DFT results

compound, space group, system, method, remark, result, measured
cubic CsYbBr3, Pm-3m, -, HSE06, doubtful: two programs disagree under PBEsol; 4f levels left out, computed band gap 5.60 eV, -
rhombohedral Ca3RuS6, R-3c, -, r2SCAN, -, formation energy -1.30 eV per atom, -
monoclinic HfWSe4, P2/m, -, rVV10, -, bulk modulus 41 GPa, -
half-Heusler ScNiSb, F-43m, -, r2SCAN, -, density 6.645 g/cm³; mean distance to the nearest neighbour 2.635 Å; lattice constant a 6.085 Å; mean distance from the Sc site to its 4 nearest neighbours 2.635 Å, "a = 6.076 Å (half-Heusler, MgAgAs type, 300 K, powder X-ray diffraction)"
triclinic C8H9NOTe, P-1, at 1.5 gigapascals, r2SCAN+D3(BJ), doubtful, hole mass (harmonic mean over directions) 2.762 m_e, -
LaCN2Cl, P21/m, -3.6% biaxial strain in the (001) plane, PBEsol, -, longest distance from Cl to its first shell of neighbours 3.525 Å; strain normal to the (001) plane 3.471 %, -
perovskite SrBiO3, -, "+3% equibiaxial strain in (010), other strain components zero", PBEsol, -, electron effective mass 0.42 electron masses, -
rhombohedral ordered Mg0.5Hg0.25Zn0.25S, R3m, -, PBEsol, -, volume 22.4 Å³ per atom, -
cubic VS (vanadium monosulfide), F-43m, -, r2SCAN, -, formation energy -0.94 eV per atom, "VS (B8, P63/mmc): formation enthalpy -188 kJ/mol (298 K)"
hexagonal Ti3Ru2Mg3, P-62m, -, r2SCAN, -, density 5.028 g/cm³; mean distance to the nearest neighbour 2.721 Å; lattice constant a 7.265 Å; lattice constant c 3.025 Å; mean distance from the Mg site to its 12 nearest neighbours 2.982 Å, -
rhombohedral PtNi2Sn4, R-3m, -, optB88-vdW, doubtful: it includes the strain energy of another functional's geometry, formation energy -0.19 eV per atom, -
B19 TiPt, Pmma, +4.5% uniaxial strain along [010], r2SCAN, -, volume 15.8 Å³ per atom, unstrained TiPt (Pm-3m): volume 16.26 Å³/atom (diffraction)
GeGaPSe, P3m1, -, r2SCAN+D3(BJ), -, computed band gap 0.75 eV, -
alpha-arsenic telluride, -, uniaxial [001] strain of +2%, r2SCAN+D3(BJ), -, "energy relative to the unstrained cell 1.250 meV/atom; uniaxial stress, positive in tension 0.704 GPa", -
cubic Sr2HfPtO6, Fm-3m, at 10 gigapascals, HSE06, -, computed band gap 3.91 eV, -
MgMnRh2, Fm-3m, on the lattice of MgTaRh2, PBEsol, -, density of states within about 0.2 eV of the Fermi level 1.080 states/eV per atom; mean Fermi velocity 2.523 10⁵ m/s; spin polarisation near the Fermi level 57.10 %; shear modulus (Hill average) 50.77 GPa; Young's modulus (Hill average) 130.6 GPa; elastic constant C11 139.5 GPa, -
triclinic C12H10P2Te2, P1, -, r2SCAN+D3(BJ)-ATM+SOC, -, electron effective mass 2.52 electron masses, -
monoclinic TaPd7, C2/m, -, PBEsol+DMFT, -, largest lasting moment of a d shell in the paramagnet 0.029 μB; largest instantaneous moment of a d shell 0.740 μB; mass enhancement of the quasiparticles 1.042, -
ZrSiTe (zirconium silicon telluride), -, "2D slab, uniaxial strain of +3% parallel to the shortest primitive vector", PBEsol, -, "uniaxial stress, positive in tension 4.929 N/m", -
Ti2CoNiSi2, R3m, +2% biaxial strain in the (0001) plane, PBEsol, -, volume 14.5 Å³ per atom, -
tetragonal Na4UO5, I4/m, -, LDA, doubtful: it includes the strain energy of another functional's geometry, formation energy -2.60 eV per atom, "formation enthalpy -2457 kJ/mol (298.15 K, solution calorimetry)"
orthorhombic RuGe2, Cmce, -, HSE06, -, formation energy -0.15 eV per atom, -
CsInMo2O8, P-3m1, +1.2% uniaxial strain along [11-20], PBEsol, doubtful, electron effective mass 2.73 electron masses, -
monoclinic Na3Mn2BiO6, C2/m, at 5 gigapascals, r2SCAN, -, largest spin moment on one atom 3.643 μB, -
tetragonal ordered Cd0.25Hg0.75Te, I-42m, (100) plane strained biaxially by +2%, HSE06, -, computed band gap 0.16 eV, -
tetragonal RbCu2Zn2As3, P-4m2, -, PBEsol, -, density of states within about 0.2 eV of the Fermi level 0.426 states/eV per atom, -
orthorhombic Cu2CdSnSeTe3, Ama2, -, r2SCAN, -, computed band gap 0.00 eV, -
tetragonal CSe2 (carbon diselenide), P42/mnm, -, optPBE-vdW, -, elastic constant C33 6.65 GPa; elastic constant C44 2.43 GPa; Poisson's ratio (Hill average) 0.360, -
orthorhombic CrMnSb2O8, Cmmm, strained +1.5% in shear between [010] and [100], AM05, -, density of states within about 0.4 eV of the Fermi level 0.229 states/eV per atom; spin polarisation near the Fermi level 64.67 %; largest spin moment on one atom 3.491 μB, -
trigonal In4NPAs2, P3m1, -, PBEsol, -, formation energy 0.00 eV per atom, -
KCoF3, P4/mmm, +0.75% uniaxial strain along [001], PBEsol, -, computed band gap 0.00 eV, -
FeCoSi, Pnma, +1.2% biaxial strain in the (010) plane, PBEsol+DMFT, -, largest lasting moment of a d shell in the paramagnet 0.843 μB; largest instantaneous moment of a d shell 1.877 μB; mass enhancement of the quasiparticles 1.883, -